Task: estimate the G0W0 and the Wannier-Mott model, for the lowest exciton, which may be dark or indirect result for Cs2ZnGe3Te8 [No. 19] (geometry optimized at the r²SCAN+rVV10 level) (remark: with the binding by the Wannier–Mott model).
Answer: computed optical gap E_opt 1.36 eV
In the lab, it shows a band gap of 1.07 eV (orthorhombic).

Q: What does G0W0 and the Bethe-Salpeter equation, for the lowest exciton, which may be dark or indirect give for CsCl-type CsBr (geometry optimized at the r²SCAN+rVV10 level)?
A: The computed optical gap E_opt is 6.77 eV.
In experiments on CsBr (Pm-3m), the band gap is 7.3 eV.

Q: What does G0W0 and the Wannier-Mott model, for the lowest exciton, which may be dark or indirect give for Nd4InSbS9 [No. 96] (using the r²SCAN-relaxed structure) (remark: with the binding by the Wannier–Mott model; 4f levels left out)?
A: The computed optical gap E_opt is 3.30 eV.
In experiments on Nd4InSbS9 (tetragonal), the band gap is 2.12 eV.

Q: What does r2SCAN with independent particles and HSE06's gap, where absorption reaches 1 per μm give for kesterite Cu2ZnGeS4 [No. 82] (using the r²SCAN-relaxed structure)?
A: The computed optical gap E_opt is 1.99 eV.
When it is measured, the band gap is 2.11 eV (10 K, optical transmission).

Task: estimate the G0W0 and the Wannier-Mott model, for the lowest exciton, which may be dark or indirect result for Tl6SeI4 [No. 128] (geometry optimized at the r²SCAN+rVV10 level) (remark: with the binding by the Wannier–Mott model).
Answer: computed optical gap E_opt 2.44 eV
In the lab, it shows a band gap of 1.86 eV.

Task: estimate the r2SCAN with independent particles and HSE06's gap, where absorption reaches 1 per μm result for Zn2MoO4(SeO3) [P21] (on the r2SCAN structure).
Answer: computed optical gap E_opt 5.36 eV

Q: What does r2SCAN with independent particles and HSE06's gap, where absorption reaches 1 per μm give for Pb2MnO4 [No. 114] (using the r²SCAN-relaxed structure) (remark: by direct transitions alone, 0.44 eV above the indirect gap)?
A: The computed optical gap E_opt is 2.85 eV.

Q: What does r2SCAN+U+rVV10 with independent particles and HSE06's gap, where absorption reaches 1 per μm give for Sr2CuO2Br2 [I4/mmm] (on the r2SCAN+U+rVV10 structure) (remark: by direct transitions alone, 0.66 eV above the indirect gap)?
A: The computed optical gap E_opt is 3.34 eV.